Computed values

According to r2SCAN+D3(BJ), Al₃As₂Sb (Imm2) has a volume of 24.6 Å³/atom.
At the PET-MAD-S 1.6 (machine-learned potential) level, Pb₂CGe (Cm) (-3% biaxial strain in the (100) plane) shows a volume of 23.7 Å³/atom.
According to r2SCAN+rVV10, GeC3 (P-6m2) has a volume of 13.2 Å³/atom.
According to SevenNet-0 (machine-learned potential), Bi₃V₃N₈ (Pm) (+2.4% uniaxial strain along [100]) (remark: doubtful: it relaxed to a cell whose proportions differ from the given one's by over 8%) has a volume of 16.4 Å³/atom.
As measured, MgO (Fm-3m) at ambient pressure has a volume of 9.35 Å³/atom (300 K, diffraction). At the DFT (PBE) level, MgO (Fm3̄m) (at 20 GPa) shows a volume of 8.6 Å³/atom.
At the r2SCAN meta-GGA level, cubic CsGeCl₃ (Pm3̄m) shows a volume of 29.2 Å³/atom.
At the DFT-LDA level, GaAlAsSb (Pmm2) shows a volume of 25.1 Å³/atom.
According to PET-OMAD-S (machine-learned potential), Pd₅PtGe₃ (Amm2) has a volume of 14.8 Å³/atom.
At the DFT (PBE) level, CaZnAsI (R3m) shows a volume of 31.5 Å³/atom.
At the DFT-LDA level, Be₅CoO₆ (Cm) (remark: not the ground state) shows a volume of 7.3 Å³/atom.
According to rev-vdW-DF2, GeSb2SeTe3 (R3m) (-1.6% biaxial strain in the (0001) plane) has a volume of 28.5 Å³/atom.
According to PBE+D3(BJ), W₃MoS₈ (P6̄m2) has a volume of 17.4 Å³/atom.
According to r2SCAN meta-GGA, Sr₂HfRuO₆ (P4/mbm) (-1% biaxial strain in the (001) plane) has a volume of 12.6 Å³/atom.
In experiments on unstrained Cu2ZnSnS4 (I-4), the volume is 20.02 Å³/atom (293 K, diffraction). At the DFT (PBE) level, stannite Cu₂ZnSnS₄ (+2.4% biaxial strain in the (100) plane) shows a volume of 20.8 Å³/atom.
According to WC, VNbC (P3m1) has a volume of 12.3 Å³/atom.
According to PET-OMAD-S (machine-learned potential), K₂InBiI₆ (Fm3̄m) (at 3 GPa) has a volume of 40.2 Å³/atom.